Calculated properties

According to r2SCAN+rVV10, Ga$_{4}$SnS$_{4}$ [I$\bar{4}$] has a volume of 23 Å³/atom.

According to an independent-particle absorption spectrum (r2SCAN+rVV10, shifted to HSE06's gap), monoclinic NaSbS$_{2}$ [C2/c] (gap: HSE06, wavelength: 589, thickness: 500) has a theoretical height of the onset of absorption above the band gap of 0.33 eV, a refractive index at 589 nm of 3.25 and a birefringence at 589 nm of 0.487.

According to r2SCAN+rVV10, Pb$_{4}$SnSe$_{5}$ [I4/m] has a net moment of 0.0 μB/atom.

At the r2SCAN level, CaRh [Pnma] shows a volume of 24 Å³/atom.

At the r2SCAN+D4 level, L-SbOF [Pnma] shows a volume of 17 Å³/atom. Experimentally, SbOF (Pnma) has a volume of 16.62 Å³/atom (diffraction).

At the r2SCAN+rVV10 level, Na$_{2}$ZnPb [Cmcm] shows a net moment of 0.0 μB/atom.

At the r2SCAN+rVV10 level, NbTeSe [P3m1] shows a spin polarisation of the current, negative for the minority spin of 0.0 %, a root-mean-square Fermi velocity of 4.26 10⁵ m/s, a lowest plasma frequency of any direction of 2.32 eV, a resistivity times mean free path of 15.9 10⁻¹⁶ Ω m², a resistivity times mean free path, along the best axis of 12.6 10⁻¹⁶ Ω m² and a resistivity times mean free path, along the worst axis of 33.0 10⁻¹⁶ Ω m².

At the PBEsol level, LaIrAs [I4$_{1}$md] shows a phonon-limited resistivity at 300 K along the best direction of 133.27 μΩ cm, a ratio of the highest to the lowest resistivity by direction of 1.04, a phonon-limited resistivity at 77 K by Ziman's formula of 29.42 μΩ cm, a rise of the phonon-limited resistivity with temperature at 300 K of 0.34 % per K, a Drude lifetime of the electrons at 300 K of 4.1 fs and a plasma energy in PBEsol of 2.98 eV.

According to r2SCAN, TiNbS$_{4}$ [Pmma] has a volume of 20 Å³/atom.

At the r2SCAN level, Pd$_{2}$As [Fm$\bar{3}$m] shows a density of 9.43 g/cm³, an energy above competing phases of 50 meV/atom, a cohesive energy of 4.01 eV/atom and a states at Fermi level of 0.63 per eV per atom. When Pd2As (palladoarsenide, P2/m) is measured, the density is 10.42 g/cm³ (calculated from X-ray cell).

At the r2SCAN level, HoTaB$_{4}$ [P6/mmm] (remark: 4f moments left out) shows a net moment of 0.0 μB/atom.

According to r2SCAN+rVV10, delafossite YCuO$_{2}$ [R$\bar{3}$m] has a net moment of 0.0 μB/atom.

According to r2SCAN, CrTh$_{2}$N$_{3}$ [Immm] has a net moment of 0.0 μB/atom.

At the isotropic Eliashberg theory in PBEsol level, Cu3Au-type TiIr$_{3}$ shows a superconducting temperature by isotropic Eliashberg theory of 0.3 K.

At the r2SCAN level, La$_{6}$IrCu [Amm2] shows a density of 7.14 g/cm³, an energy above competing phases of 37 meV/atom, a cohesive energy of 4.60 eV/atom and a states at Fermi level of 1.16 per eV per atom.

According to r2SCAN+rVV10, KBaSb [P63/mmc] has a hole mass in the heaviest direction of 0.44 mₑ, a holes' distance to the next band at their edge of 1.36 eV, an electrons' least distance to the next band, among the states near their edge of 0.33 eV, a holes' least distance to the next band, among the states near their edge of 1.22 eV, a distance from the electrons' edge to the other spin's of 0.00 eV and a distance from the holes' edge to the other spin's of 0.00 eV.

According to r2SCAN+rVV10, K2PtP2 [Cmcm] has a volume of 26 Å³/atom.

According to r2SCAN, TaBeB [P$\bar{6}$m2] has a resistivity at 300 K of a square wire 8 nm wide in r2SCAN of 74.8 μΩ cm.

At the r2SCAN+U level, Li$_{7}$Cr$_{2}$O$_{6}$F$_{3}$ [C2/m] shows a theoretical least direct gap of 0.97 eV.

According to r2SCAN, LiCaAuSn [F-43m] has a theoretical band gap of 0.0 eV.

At the r2SCAN+rVV10 level, ordered KScSe$_{1.5}$S$_{0.5}$ [P2$_{1}$/m] shows an energy of formation of -1.9 eV/atom.

At the TASK level, Na2Li4Br3Cl3 [P4mm] shows a theoretical excess of the least direct gap over the band gap in TASK of 0.04 eV.

At the r2SCAN level, YPd$_{2}$As$_{2}$ [I4/mmm] shows a net moment of 0.0 μB/atom.

According to DD-r2SCANH with spin-orbit coupling, BaZr(BO$_{3}$)$_{2}$ [R$\bar{3}$] has an excess of the least direct gap over the band gap by DD-r2SCANH of 0.00 eV.